Calculated properties

Li1 Sb1 Se2 (P3̄m1, #164) by r2SCAN+rVV10 => volume per atom 23.0 Å3/atom
chalcopyrite CuBSe2 (I-42d) by PBE => ρ_calc 5.58 g/cc, cohesive energy of the solid 3.87 eV/atom
Al1 Na1 Ni2 O6 (C2/m, #12) by r2SCAN+rVV10 => volume per atom 9.9 Å3/atom
RbSb2O5F (Cm) by HSE06 => calculated band gap 4.60 eV
Bi1 F1 S2 Sr1 (P4/nmm, #129) by r2SCAN+rVV10 => ρ_calc 5.58 g/cc, signed distance to the hull of all other phases (positive above) -16 meV/atom, cohesive energy of the solid 4.33 eV/atom
Ba2 Bi4 Cd2 Na1 (Cmce, #64) by r2SCAN+rVV10 => net magnetization 0.00 μ_B/atom
thulium oxysulfide (P3̄m1, #164) by PBE (remark: 4f moments left out) => net magnetization 0.00 μ_B/atom
ThSb (Fm-3m) by r2SCAN+rVV10 => formation energy from the elements -1.08 eV/atom
B3 F15 Ho2 (R3c, #161) by a learned potential, on a structure that the potential relaxed and DFT didn't => V_MLIP (MLIP-relaxed geometry, not DFT-relaxed) 12.08 Å3/atom, E_f (MLIP energy and geometry, not DFT-relaxed) -3.566 eV/atom, machine-learned force field energy above the hull of competing phases (MLFF-optimised geometry, not optimised by DFT) 15 meV/atom
YMnO3 (Cc) by r2SCAN+U+rVV10 => volume per atom 11.4 Å3/atom; vs measured: YMnO3 (P63cm): volume = 12.41 Å³/atom (293 K, diffraction)
Cs2 Ge2 O13 U3 (R3̄m, #166) by r2SCAN+U (remark: the magnetic order is undecided) => maximum atomic magnetic moment μ_max 0.89 μB, net magnetization 0.06 T, energetic preference for ferromagnetism over the lowest-lying alternative ordering 0.0 meV per magnetic atom
Cl6 K1 Tl2 (Fd3̄m, #227) by r2SCAN+rVV10 => net magnetization 0.00 μ_B/atom
Ba1 Ir2 Se4 (P2₁/m, #11) by r2SCAN => formation energy from the elements -0.90 eV/atom
Al2 Co1 Cr1 O6 (R3, #146) by r2SCAN+U => shear modulus G 145 GPa, Young's modulus of elasticity 363 GPa
Cu1 F8 Mo1 (I4̄m2, #119) by r2SCAN+U => formation energy from the elements -2.28 eV/atom
Na2 Pt1 Se2 (Cmc2₁, #36) by rev-vdW-DF2 => net magnetization 0.00 μ_B/atom
1:2 ordered perovskite barium zinc tantalum oxide by an optimally tuned hybrid with spin-orbit coupling => calculated band gap 5.52 eV
Be1 Ca1 Si1 (P6̄m2, #187) by r2SCAN => volume per atom 19.1 Å3/atom
LaCo4 (I4/mmm) by r2SCAN => volume per atom 16.0 Å3/atom
B2 C2 Th5 (P2/m, #10) by r2SCAN => volume per atom 21.1 Å3/atom
F15 Fe3 Mn2 (C2, #5) by r2SCAN+U => calculated band gap 0.92 eV
ErPtAs (P63mc) by PBE (remark: 4f levels left out) => calculated band gap 0.00 eV
S5 Si2 Tl2 (I4̄, #82) by r2SCAN => ρ_calc 3.78 g/cc, cohesive energy of the solid 3.84 eV/atom
Tl4GeTe3 (Cc) by an optimally tuned hybrid (PBE-based) => short-range HFX fraction αSR (tuned) 20.5 %, Wannier spread Ω of the orbital used for tuning 8.18 Å²